Simulation summary

We ran DFT (LDA) on monoclinic V₂W₂Mo₃ [C2/m] (biaxially strained by -2.25% in the (001) plane) (remark: doubtful: the average over energy may be far from the value at the Fermi level itself, and can even change the other way) and found that its DOS near E_F (about ±0.2 eV) is 0.518 states/eV per atom.
We ran HSE03 on trigonal Ti₃V₃C₄ [P3m1] and found that its magnetic moment per atom is 0.13 Bohr magnetons per atom.
When Ru2CoPtNi2 [P4mm] (on the lattice of Fe2CoPtNi2) is calculated with DFT (LDA), the DOS near E_F (about ±0.2 eV) is 1.188 states/eV per atom, the spin polarisation of the electronic states near the Fermi level is -8.06 %, the largest atomic spin magnetic moment is 0.558 Bohr magnetons, the magnetocrystalline anisotropy energy (positive for an easy axis) is 0.009 meV/atom, the K_MCA (> 0 for an easy axis) is 0.126 MJ/m³ and the orbital moment of the most magnetic element is 0.019 Bohr magnetons.
We ran SevenNet-0 (machine-learned potential) on rhombohedral AgIn₂Br₇ [R3̄m] and found that its ΔH_f is -0.60 eV/atom.
When tetragonal RbAuC₂ [P4₂/mmc] is calculated with DFT-HSE06, the calculated smallest direct gap is 3.137 eV, the elastic constant C11 is 195.5 GPa, the elastic constant C12 is 1.72 GPa, the elastic constant C13 is 4.31 GPa, the elastic constant C33 is 14.37 GPa and the elastic constant C44 is 1.58 GPa.
When tetragonal Li₂ZnSnS₄ [P4̄2c] is calculated with mBEEF, the calculated smallest direct gap is 2.777 eV. Experiment gives Li2ZnSnS4 (Pc) a band gap of 2.87 eV (powder, diffuse reflectance).
When orthorhombic AlB₄N₃P₂ [Fmm2] is calculated with DFT-r2SCAN, the calculated smallest direct gap is 1.249 eV.
We ran DFT-r2SCAN on orthorhombic Nb₄Au [Fmmm] (+2.4% uniaxial deformation along [001]) and found that its longest Au–neighbour distance in the first coordination sphere is 3.397 angstrom and its ⟨ε_⊥⟩ is -0.803 %.
When orthorhombic magnesium tetraboride [Pnma] (biaxially strained by +3.6% in the (001) plane) is calculated with mBJ, the calculated E_gap is 0.34 eV.
When orthorhombic Sb₂O₂Se [Immm] is calculated with DFT-r2SCAN, the volume is 20.7 Å³/atom.
When V2Ru [P-3m1] is calculated with SevenNet-l3i5 (machine-learned potential), the elastic constant C44 is 18.37 GPa, the Voigt-Reuss-Hill Poisson ratio ν_VRH is 0.410, the longitudinal sound velocity v_l (polycrystalline) is 5.697 km s⁻¹, the transverse acoustic velocity v_T in polycrystalline form is 2.221 km s⁻¹ and the Θ_D (elastic) is 314.9 K.
We ran TPSS on cubic Rb₂CsRuF₆ [Fm3̄m] and found that its spin polarisation of the electronic states near the Fermi level is -100 % and its largest atomic spin magnetic moment is 0.825 Bohr magnetons.